[rev-vdW-DF2] Zn3Zr3N [Fd-3m, #227]: N(E) within ~0.4 eV of E_F = 0.666 states/eV per atom
[optPBE-vdW] Ga3RuMg2 [R-3m, #166], zinc replacing gallium, 1 in every 12 substituted: N(E) within ~0.4 eV of E_F = 0.394 states/eV per atom
[r2SCAN+SOC] LaTi2Rh2 [I4/mmm]: N(E) within ~0.4 eV of E_F = 0.884 states/eV per atom
[DFT (LDA)] InNi4Zr [F-43m, #216], tin replacing indium, 25% Sn doping: N(E) within ~0.4 eV of E_F = 0.870 states/eV per atom
[GAM] In2Al2N3Sb [Pm]: N(E) within ~0.4 eV of E_F = 0.141 states/eV per atom
[SCAN+rVV10] Ga2Au4Mg2Sr3 [P-3m1, #164], neutral strontium vacancy (next to 6 Au, 3 Ga and 3 Mg), 44-atom supercell: N(E) within ~0.4 eV of E_F = 0.465 states/eV per atom
[DFT (r2SCAN)] RhY6Te2 [P31m, #157], sulfur replacing tellurium, 1 in every 6 substituted: N(E) within ~0.4 eV of E_F = 0.939 states/eV per atom
[r2SCAN+rVV10] Ru4VTa2Sc [P4/mmm, #123]: N(E) within ~0.4 eV of E_F = 0.466 states/eV per atom, electron spin polarization in an energy window around E_F = 46.79 %, maximum local spin moment = 1.620 μB
[DFT-PBEsol] InCoTi2 [P-1, #2]: N(E) within ~0.4 eV of E_F = 0.887 states/eV per atom
[AM05] Fe4MnTi [F-43m, #216], scandium replacing titanium, 1 in every 4 substituted (remark: doubtful): N(E) within ~0.4 eV of E_F = 0.907 states/eV per atom, electron spin polarization in an energy window around E_F = 17.85 %, total spin moment per cell = 41.34 μB, maximum local spin moment = 3.325 μB
[rVV10] ReW3SSe7 [Pm, #6]: N(E) within ~0.4 eV of E_F = 0.257 states/eV per atom, maximum local spin moment = 0.000 μB
[r2SCAN+rVV10] CuAgNiCo [Pmm2, #25]: N(E) within ~0.4 eV of E_F = 0.691 states/eV per atom, electron spin polarization in an energy window around E_F = -56.86 %, maximum local spin moment = 2.078 μB
[DFT (r2SCAN)] AlB2 [P6/mmm], Cr substituting for Al, 6.25% Cr: N(E) within ~0.4 eV of E_F = 0.123 states/eV per atom
[BEEF-vdW] Lu3Pd4 [R-3], Cu substituting for Pd (site 2 of 3), 1 in 16: N(E) within ~0.4 eV of E_F = 0.513 states/eV per atom
[DFT (r2SCAN)] Ni2AgCuIn8 [P422], Fe substituting for Ni (site 2 of 2), 1 in 4: N(E) within ~0.4 eV of E_F = 0.427 states/eV per atom, electron spin polarization in an energy window around E_F = -7.22 %, total spin moment per cell = 3.14 μB, maximum local spin moment = 2.845 μB
[OFR2] In4Ag6Sr [P3, #143], thallium replacing indium (11-fold site), 1 in every 12 substituted: N(E) within ~0.4 eV of E_F = 0.391 states/eV per atom
[SOGGA] bcc Cr, substitutional arsenic, 1 in every 32 substituted: N(E) within ~0.4 eV of E_F = 0.749 states/eV per atom
[r2SCAN+rVV10] NiY2Mg [P4/mmm, #123], neutral magnesium interstitial, 32-atom supercell: N(E) within ~0.4 eV of E_F = 0.671 states/eV per atom
[DFT-PBEsol] AgAu5 [P-6m2, #187], gallium replacing gold (site 3 of 3), 20% Ga doping: N(E) within ~0.4 eV of E_F = 0.280 states/eV per atom
[DFT (r2SCAN)] Mo4ZrY [F-43m, #216]: N(E) within ~0.4 eV of E_F = 0.865 states/eV per atom
[DFT-PBEsol] SnSi3C2Ge2 [Fmm2, #42], neutral carbon vacancy, 32-atom supercell: N(E) within ~0.4 eV of E_F = 0.264 states/eV per atom
[HISS] TiSnTaS6 [Cm], neutral Sn interstitial, 27-atom cell: N(E) within ~0.4 eV of E_F = 0.299 states/eV per atom
[AM05] Ni3Si [Pm-3m, #221], magnesium replacing silicon, 1 in every 8 substituted: N(E) within ~0.4 eV of E_F = 0.802 states/eV per atom
[SG4] Ga2Pd2PtRh [Pmc2_1, #26]: N(E) within ~0.4 eV of E_F = 0.498 states/eV per atom
[DFT (r2SCAN)] Co3Fe5 [R-3m, #166]: N(E) within ~0.4 eV of E_F = 0.319 states/eV per atom, electron spin polarization in an energy window around E_F = -15.11 %, maximum local spin moment = 2.993 μB
[hybrid DFT (HSE06)] CoPt3 [Pm-3m], Zr substituting for Pt, 1 in 24: N(E) within ~0.4 eV of E_F = 0.454 states/eV per atom, electron spin polarization in an energy window around E_F = -2.64 %, total spin moment per cell = 23.36 μB, maximum local spin moment = 2.472 μB
[DFT-PBEsol] Mn2LaSr2O7 [I4mm, #107]: N(E) within ~0.4 eV of E_F = 0.144 states/eV per atom, electron spin polarization in an energy window around E_F = 34.29 %, maximum local spin moment = 2.917 μB; vs lab value: Mn2LaSr2O7 (bilayer Ruddlesden-Popper, tetragonal, type-A AFM, I4/mmm): ordered moment = 2.63 μB (for Mn, 20 K, single crystal neutron diffraction)
[r2SCAN+rVV10] A15 PdV3: N(E) within ~0.4 eV of E_F = 1.251 states/eV per atom
[GAM] Hf4N5 [I4/m], neutral N vacancy (4-fold site), 36-atom cell: N(E) within ~0.4 eV of E_F = 0.248 states/eV per atom
[GAM] GaIr2Ca2Si [P4mm, #99]: N(E) within ~0.4 eV of E_F = 0.458 states/eV per atom
[DFT (LDA)] AlGa9Mg2 [P4/mmm, #123]: N(E) within ~0.4 eV of E_F = 0.370 states/eV per atom
[DFT (r2SCAN)] AlGa2AgLa [I-4m2, #119]: N(E) within ~0.4 eV of E_F = 0.275 states/eV per atom